DFT results

Compound, Symmetry, System, observed, Functional, Remark, Result
Ga2S3, R-3c, -, "Ga2S3 (monoclinic, Cc): density 3.7 g/cm³ (298 K)", PBEsol, -, lattice constant a 6.126 Å; lattice constant c 16.57 Å; density 4.359 g/cm³
Ga3Y, Pm-3m, -, -, PBEsol, -, density of states within about 0.2 eV of the Fermi level 0.397 states/eV per atom
B2NbO8Ta, I-4m2, uniaxial strain ∥ [110]: +2%, -, PBEsol, -, hole mass (harmonic mean over directions) 1.751 m_e
SiSn, F-43m, -, -, PBE, -, bulk modulus 55 GPa
F7Li2NiV, Imma, -, -, PBE+U, -, largest spin moment on one atom 1.890 μB
LiCaAlF6, P-31c, -, volume 11.57 Å³/atom (diffraction), PBEsol, -, volume 11.6 Å³ per atom
MgZn6O7, Imm2, -, -, PBE+D3(BJ), -, lowest optical phonon at the zone centre (negative if imaginary) 53.78 cm⁻¹
ZrSeS, Imma, -, -, PBEsol, -, volume 23.9 Å³ per atom
AgCoNi4Sn2, R3m, -, -, PET-OMat-S (machine-learned potential), without LO-TO splitting, highest zone-center phonon frequency 214 cm⁻¹
NiO (nickel oxide), R-3m, -, "ordered moment 2 μB (rhombohedral, for Ni, neutron diffraction)", TASK, -, largest spin moment on one atom 1.616 μB
NiSe (nickel selenide), Fm-3m, -, -, PBEsol, -, density of states within about 0.2 eV of the Fermi level 0.726 states/eV per atom; mean Fermi velocity 7.063 10⁵ m/s
rock-salt sodium chloride, Fm-3m, under 4 GPa, NaCl (Fm-3m) at ambient pressure: band gap 9.0 eV (approximate value), LDA, -, computed band gap 5.27 eV